When monoclinic GeTaSi2C3Sn (Cm) is calculated with DFT (r2SCAN), the atomic volume is 15.2 Å³/atom. When wurtzite beryllium selenide (P6_3mc) is calculated with PET-OMat-S (machine-learned potential), the atomic volume is 17.4 Å³/atom. When trigonal In3NSb2 (P3m1) is calculated with PET-MAD-S 1.6 (machine-learned potential), the atomic volume is 27.8 Å³/atom. When rhombohedral InGaZnO4 (indium gallium zinc oxide) (R3m) is calculated with SevenNet-0 (machine-learned potential), the atomic volume is 12.2 Å³/atom. We ran r²SCAN+D3(BJ)-ATM on tetragonal Ag2Rh5 (I4/mmm) and found that its atomic volume is 14.6 Å³/atom. When orthorhombic InRuIrSn (Imm2) is calculated with DFT (r2SCAN), the atomic volume is 16.6 Å³/atom. When Zr2Cu2GeSiAs2 (P-4m2) is calculated with PET-MAD-S 1.6 (machine-learned potential), the atomic volume is 16.5 Å³/atom. We ran PBEsol+D3(BJ) on skippenite (Bi2Se2Te) and found that its atomic volume is 28.2 Å³/atom. In the lab, it shows a volume of 29.43 Å³/atom (diffraction). When Sc2InAl2N5 (R-3m) is calculated with DFT-PBEsol, the atomic volume is 10.3 Å³/atom. When tetragonal HfPd6Zn (P4/mmm) is calculated with PET-OMat-S (machine-learned potential), the atomic volume is 15.6 Å³/atom. We ran SevenNet-l3i5 (machine-learned potential) on AgPbTeF (P4/nmm) (at 1.5 GPa) and found that its atomic volume is 22.8 Å³/atom. We ran DFT-PBEsol on tetragonal LaMg2Ag4 (I4/mmm) and found that its atomic volume is 20.2 Å³/atom. We ran MACE-MPA-0 (machine-learned potential) on monoclinic RhPt2Zn (C2/m) and found that its atomic volume is 14.7 Å³/atom. We ran DFT-PBEsol on orthorhombic CdZnSSe (Pmm2) and found that its atomic volume is 23.4 Å³/atom. When trigonal Ga6P2AsSb3 (P3m1) (+1.2% uniaxial strain parallel to [0001]) is calculated with GAM, the atomic volume is 26.9 Å³/atom. When cubic Ba2MnTeO6 (Fm-3m) (-1.5% equibiaxial strain in (001)) is calculated with hybrid DFT (HSE06) (remark: not the ground state), the atomic volume is 13.7 Å³/atom. As measured, unstrained Ba2MnTeO6 (Fm-3m) has a volume of 13.82 Å³/atom (2 K, diffraction). We ran DFT (r2SCAN) on rhombohedral LaInTe2 (R3m) (-1% uniaxial strain parallel to [11-20]) and found that its atomic volume is 38.1 Å³/atom. We ran PET-OMat-S (machine-learned potential) on orthorhombic Rb2Li2TeSe (Imma) (+1% uniaxial strain parallel to [001]) and found that its atomic volume is 30.5 Å³/atom. We ran DFT-PBEsol on orthorhombic TiV2Sn (Ama2) and found that its atomic volume is 15.6 Å³/atom. We ran MS-PBEl on rhombohedral La2AsBi (R-3m) and found that its atomic volume is 32.8 Å³/atom. When cubic RhAsS (P2_13) is calculated with DFT-PBEsol, the atomic volume is 16.0 Å³/atom. We ran MS-B86bl on trigonal BaCaAg2Zn2 (P-3m1) and found that its atomic volume is 26.2 Å³/atom. When tetragonal TiRuPdGa (I-4m2) is calculated with PET-OMat-S (machine-learned potential), the atomic volume is 14.6 Å³/atom. When monoclinic LuAlSi2O7 (C2) is calculated with AM05, the atomic volume is 10.9 Å³/atom. We ran DFT-PBEsol on cubic FeIr7 (Fm-3m) (remark: not the ground state) and found that its atomic volume is 13.8 Å³/atom. When BaSrW2O8 (I-4) is calculated with DFT-PBEsol, the atomic volume is 15.4 Å³/atom. When trigonal TiReSSe3 (P3m1) is calculated with rVV10, the atomic volume is 21.2 Å³/atom. We ran Stillinger-Weber (force field) on HgZn5Se2Te4 (P3m1) and found that its atomic volume is 27.3 Å³/atom. We ran hybrid DFT (HSE06) on triclinic Cu2AlInSeSTe2 (P1) and found that its atomic volume is 25.3 Å³/atom. We ran SevenNet-0 (machine-learned potential) on orthorhombic Sc2InAlN4 (Cmmm) (-3% equibiaxial strain in (100)) and found that its atomic volume is 10.7 Å³/atom. We ran vdW-DF2 on LiZnCl3 (Cmc21) and found that its atomic volume is 23.3 Å³/atom. We ran DFT-PBEsol on AlBAs2 (P-4m2) (+0.5% biaxial strain in the (001) plane) and found that its atomic volume is 18.2 Å³/atom.